Benchmark for K2TiSi6O15 (Cc)

Volume
- expt.: 13.73 Å³/atom (diffraction)
- calculated, r2SCAN meta-GGA: 13.81 Å³/atom